Simulation summary

We ran r2SCAN on TiNb3Ga4 (space group Pmm2) (+1% biaxial strain in the (001) plane) and found that its volume is 17 Å³/atom.
We ran CHGNet 0.3.0 (machine-learned potential) on Mg2CdZnS4 (space group Cm) (at 6 GPa) and found that its volume is 21 Å³/atom.
When Pt2Si3 (space group P63/mmc) is calculated with LDA, the volume is 16 Å³/atom.
In the lab, BaTiO3 (Amm2) shows a volume of 12.87 Å³/atom (diffraction). When BaTiO3 (barium titanate) (space group Amm2, No. 38) is calculated with PBEsol+D3(BJ)-ATM, the volume is 12 Å³/atom.